HSE06 predicts that Ca3Al2As4 (#15) has a computed minimum direct band gap of 1.73 eV, a computed Eg^SOC of 1.70 eV, a D_calc of 3.60 g cm⁻³ and an energy relative to competing phases of -20 meV/atom. Measurements on Ca3Al2As4 (C2/c) find a density of 3.71 g/cm³ (X-ray density, X-ray diffraction).
r2SCAN gives ZrFe6Ge6 (P6/mmm) an atomic volume of 13.9 A^3/atom. Experiment gives it a volume of 13.59 Å³/atom (diffraction).
r²SCAN+U gives CrP2O7 (#4) a phonon mean free path at 50% cumulative lattice thermal conductivity at 300 K (BTE, r2SCAN+U) of 19.2 nm and a four-phonon scattering fraction for heat-carrying modes at 300 K from the Boltzmann transport equation with r2SCAN+U of 17.8 %.
r2SCAN gives TaNb4Ge3(112) (#140) a workfunction of 3.80 eV.